DFT results

revPBE predicts that monoclinic Cu2S3Sn (remark: without LO-TO splitting) has a highest zone-center phonon of 322 cm-1.
rev-vdW-DF2 predicts that topaz-OH (Al2H2O6Si) (Pnma, No. 62) has a bulk modulus of 154 GPa.
vdW-DF3-opt2 predicts that RuO2 (P42/mnm) has a magnetic moment of 0.00 μB/atom.
In the lab, Pd3Si (Pnma) shows a = 5.735, b = 7.555, c = 5.26 Å (diffraction, on the paper's own axes). PBE0 predicts that cementite-type Pd3Si has a lattice constant a of 5.849 Å, a lattice constant b of 7.558 Å and a lattice constant c of 5.233 Å.
Measurements on AlNi (Pm-3m) find a bulk modulus of 166 GPa. rev-vdW-DF2 predicts that β-AlNi has a bulk modulus of 165 GPa.
PBE0 gives trigonal CaP2Zn2 (P-3m1, No. 164) a calculated least direct gap of 2.51 eV.
Measurements on KI (Fm-3m) find a zone-centre TO phonon of 101 cm⁻¹ (rock-salt, single crystal, from assignment of second-order Raman spectra). rVV10 predicts that KI (Fm-3m) has a TO phonon at Γ of 110 cm⁻¹.
r2SCAN+D3 predicts that hexagonal Fe12O19Sr (P63/mmc, No. 194) (remark: D3 may have made this false; with HSE06's ε∞) has a highest phonon at Γ with LO-TO splitting of 739 cm⁻¹.